Simulation summary

Q: What does PBEsol+SOC give for CoPt2Pd2 (space group I4/mmm) (at 15 GPa)?
A: The magnetic moment is 0.53 μB per atom.

Q: What does PBEsol+D3(BJ) give for magnesium aluminum oxide spinel (space group Fd-3m)?
A: The computed E_gap is 5.31 eV.

Q: What does PBEsol+DMFT give for TiCoCu (space group P4/nmm)?
A: The maximum dynamically screened moment of a d shell in the paramagnetic state is 0.365 μ_B, the largest instantaneous d-electron local moment is 1.618 μ_B and the QP mass enhancement is 1.508.

Q: What does HSE06 give for CsRbPdGe2 (space group P-6m2)?
A: The computed Eg (direct) is 0.854 eV and the hole effective mass (harmonic mean over directions) is 0.604 m0.

Task: estimate the PBEsol result for Zn7Se6Te (space group R3m).
Answer: formation energy -0.61 eV atom⁻¹

Q: What does PBEsol give for Ba4ZrTaRu2O12 (space group R-3m) (-0.5% biaxial strain in the (0001) plane)?
A: The magnetic moment is 0.15 μB per atom.

Task: estimate the HSE06 result for β-WB (space group Cmcm) (+1.6% uniaxial strain along [010]).
Answer: average volume per atom 10.3 Å3/atom
As measured, unstrained WB (I41/amd) has a volume of 10.27 Å³/atom (diffraction).

Q: What does r2SCAN+rVV10 give for Ni2AgAl4 (space group R-3m)?
A: The computed E_gap is 0.00 eV.

Q: What does PBEsol give for U2Nb (space group P6/mmm)?
A: The bulk elastic modulus is 163 GPa.

Q: What does LDA give for CH4N2Se (space group P4/nmm) (remark: doubtful: it relaxed to a cell whose proportions differ from the given one's by over 8%)?
A: The bulk elastic modulus is 29 GPa.

Task: estimate the vdW-DF2 result for C20H14N4 (space group P-1) (at 3 GPa).
Answer: computed E_gap 1.80 eV

Task: estimate the r²SCAN result for Sr5Cu (space group P4/mmm).
Answer: formation energy 0.05 eV atom⁻¹